At the GGA-PBE level, the (110) surface of β-Sn in I41/amd (8.4 Å film) shows a work function of 4.33 eV. Experimentally, Sn (I41/amd) has a work function of 4.42 eV.
According to LDA, the (110) surface of Ti2Ag in I4/mmm (12.1 Å film) has a work function of 4.13 eV.
At the GGA-PBEsol level, the (001) surface of CuS2 in Pa-3 (5.7 Å film) shows a work function of 5.32 eV.
At the GGA-PBE level, In2GaAsSb2 (010) in Imm2, no. 44 (film thickness 6.7 Å) shows a work function of 4.59 eV.
According to GGA-PBEsol, a 2D sheet of C (remark: doubtful) has a work function of 4.31 eV.
According to GGA-PBEsol, the (010) surface of PtCu3 in C2/m (6.8 Å film) has a work function of 4.66 eV.
According to GGA-PBE, the (001) surface of rock-salt TiN in Fm-3m (16.8 Å film) has a work function of 2.86 eV. Measurements on TiN (Fm-3m) find a work function of 3.74 eV.
According to r²SCAN, fluorite-type AuIn2 (110) (film thickness 11.6 Å) has a work function of 4.33 eV.
At the PBE+rVV10L level, PtSTe (11-20) in P3m1, no. 156 (film thickness 9.6 Å) shows a work function of 5.03 eV.
According to GGA-PBE, orthorhombic PdGe (010) (film thickness 7.1 Å) has a work function of 4.48 eV.
At the r²SCAN+rVV10 level, the (001) surface of alpha-Sr2VO4 in I4/mmm (12.6 Å film) shows a work function of 2.01 eV.
At the PW91 level, CoCu (11-20) in P-6m2, no. 187 (film thickness 4.9 Å) shows a work function of 4.13 eV.
According to optB88-vdW, ZrTiSi2 (010) in Pmc21, no. 26 (film thickness 15.5 Å) has a work function of 4.04 eV.
At the GGA-PBEsol level, the (100) surface of BaSrSi4 in I-4m2 (4.5 Å film) (remark: doubtful) shows a work function of 2.56 eV.
At the GGA-PBE level, PdTeSe (11-20) in P3m1, no. 156 (film thickness 7.9 Å) shows a work function of 4.67 eV.
At the r²SCAN level, B2 RuTi (110) in Pm-3m, no. 221 (film thickness 6.5 Å) shows a work function of 4.62 eV.
According to rev-vdW-DF2, a 2D sheet of FeCl2 in R-3m, no. 166 (2L) has a work function of 5.69 eV.
At the GGA-PBEsol level, Si2CGe (11-20) in P3m1, no. 156 (film thickness 8.7 Å) shows a work function of 4.86 eV.
According to r²SCAN+rVV10, a 2D sheet of WMoVS6 in Cm, no. 8 (1-layer slab) has a work function of 5.93 eV.
At the RPBE level, Fe4Ni3 (110) in C2/m, no. 12 (film thickness 3.9 Å) shows a work function of 4.12 eV.
According to optB88-vdW, Ir2B3 (100) in C2/m, no. 12 (film thickness 5.2 Å) has a work function of 5.47 eV.
According to RPBE, the (010) surface of Ni2SiGe in Pmc21 (5.8 Å film) has a work function of 4.18 eV.
At the GGA-PBEsol level, PdNiGe2 (010) in Pmc21, no. 26 (film thickness 6.0 Å) shows a work function of 4.34 eV.
According to GGA-PBEsol, AlCu (10-10) in R-3m, no. 166 (film thickness 5.6 Å) has a work function of 4.26 eV.
At the r²SCAN level, TaNbC2 (11-20) in R-3m, no. 166 (film thickness 7.9 Å) shows a work function of 3.82 eV.
According to revPBE, the (0001) surface of Rh3Si2 in P-3m1 (15.1 Å film) has a work function of 4.34 eV.
At the GGA-PBE level, HfCoSi (110) in F-43m, no. 216 (film thickness 8.2 Å) shows a work function of 3.76 eV.
At the GGA-PBE level, CuTiO2 (11-20) in R-3m, no. 166 (film thickness 8.7 Å) shows a work function of 3.36 eV.
At the r²SCAN level, LiMg2Pt (110) in Fm-3m, no. 225 (film thickness 9.0 Å) shows a work function of 3.91 eV.
At the GGA-PBE level, the (101) surface of Ir2Cu in I4/mcm (7.1 Å film) shows a work function of 4.74 eV.
At the GGA-PBE level, the (111) surface of Ir2P in Fm-3m (6.5 Å film) shows a work function of 4.91 eV.
At the GGA-PBEsol level, the (100) surface of PdNiGaAs in Pmn21 (3.5 Å film) shows a work function of 4.52 eV.